formula; symmetry; system; theory; remark; result; observed
Te; R-3, #148; 0.5 GPa; HSE; -; average volume per atom 35.6 Å3/atom; Te (P3121) at ambient pressure: volume 33.99 Å³/atom (diffraction)
PbPd7; Fm-3m, #225; -; BEEF-vdW; -; near-Fermi-level density of states (DOS, window half-width ≈ 0.2 eV) 1.361 states/eV per atom; -
Co2Fe3Mn6Ni; Cm, #8; +1.5% biaxial (001) strain at constant perpendicular cell length; r²SCAN; -; "near-Fermi-level density of states (DOS, window half-width ≈ 0.4 eV) 1.323 states/eV per atom; strain energy per atom 9.827 meV per atom; mean in-plane normal stress in the tension-positive convention 9.799 GPa"; -
Re4TaTi; F-43m, #216; -; LAK; -; near-Fermi-level density of states (DOS, window half-width ≈ 0.2 eV) 1.188 states/eV per atom; -
Ni2RhSc4Zn; R-3m, #166; -; SevenNet-0 (machine-learned potential); -; average volume per atom 16.9 Å3/atom; -
BaGa2HgZn; Imm2, #44; -; GGA-PBEsol; -; elastic Debye temperature θ_D 221.3 K; -
wurtzite ZnS; P63mc; started as wurtzite; PET-OMAD-S (machine-learned potential); -; average volume per atom 19.2 Å3/atom; volume 19.81 Å³/atom (diffraction)
AgAs2AuEu2; P-6m2, #187; +3% uniaxial deformation along [1-100]; GGA-PBEsol; -; magnetic moment per atom 2.33 μB per atom; -
CoNi3Ru6; P4mm, #99; -; vdW-DF-cx; -; calculated energy gap 0.00 eV; -
TiIrCu4; F-43m; +1.2% biaxial strain in the (001) plane; PET-OMat-S (machine-learned potential); -; "strain energy per atom 3.240 meV per atom; mean in-plane normal stress in the tension-positive convention 3.318 GPa"; -
CdSSeSn; P2/m, #10; (001) biaxial strain, ε = -2.4%; HLE17; doubtful; 589 nm extinction coefficient 1.226; -
WPd7; I4/mmm; -; vdW-DF-C09; -; near-Fermi-level density of states (DOS, window half-width ≈ 0.2 eV) 0.736 states/eV per atom; -
CdPbBiSb; I212121; -; GGA-PBEsol; -; calculated energy gap 0.00 eV; -
AgIn2Ni; P3m1, #156; -; GGA-PBEsol; -; average volume per atom 18.6 Å3/atom; -
ordered In0.5Al0.5S; I4/mcm, #140; -; HSE; doubtful: it includes the strain energy of another functional's geometry; enthalpy of formation -0.93 eV/atom; -
ordered KLiSe0.5Te0.5; P4mm, #99; -; SevenNet-0 (machine-learned potential); -; bulk modulus K 19 GPa; -